ZnIn4P4S (R3m); DFT-PBEsol; reciprocal of the direction-averaged inverse hole effective mass 0.158 mₑ
Pb3Mn5S8 (P3m1); DFT-r2SCAN (remark: not the ground state); mass density 4.549 g/cm³; mean nearest-neighbor separation 2.521 angstrom; a-axis length 4.065 angstrom; length of lattice vector c 29.41 angstrom; mean distance between the manganese site and the 4 closest atoms 2.448 angstrom
GeF4 (I-43m), at 1 GPa; DD-r2SCANH; theoretical lowest direct bandgap 12.61 eV; median optical transition energy 21.24 eV
SnTe (I4/mmm); DFT-PBEsol; enthalpy of formation -0.22 eV per atom; vs experiment: SnTe (Fm-3m): formation enthalpy -60.67 kJ/mol
ordered Ba0.25Sr0.75O2 (Pmm2), applied [001]–[100] shear of +2.25%; TASK; onset of the high-absorption region (α ≥ 10/μm) 7.737 eV; R(589 nm) 5.281 %; 589 nm refractive index 1.597; extinction coefficient at 589 nm 0.000; 193 nm refractive index 1.741; extinction coefficient at 193 nm 0.008
K2ScTlBr6 (R3); PET-MAD-S 1.6+D3(BJ) (machine-learned potential); enthalpy of formation -1.96 eV per atom
monoclinic Y2O3, (010) plane strained biaxially by +3%; PET-MAD-S 1.6+D3(BJ) (machine-learned potential); average volume per atom 14.2 Å3/atom; vs experiment: unstrained Y2O3 (Ia-3): volume 14.91 Å³/atom (diffraction)
KAg2PSe4 (I222); DFT-r2SCAN (remark: doubtful); electron effective mass 0.77 mₑ
Ag2CdSnS4 (Ama2); SevenNet-l3i5 (machine-learned potential); minimum optical phonon frequency ω_min at the Γ point (imaginary modes negative) 26.01 1/cm
Pb3Hg3S2Se4 (Cm); rMS-RPBEl (remark: doubtful: it includes the strain energy of another functional's geometry); enthalpy of formation -0.22 eV per atom
Ba2AuO2Br (R-3m); SCAN; electron effective mass 0.62 mₑ
C14H14I6Sn (Cc); SG4 (remark: doubtful); reciprocal of the direction-averaged inverse hole effective mass 1.021 mₑ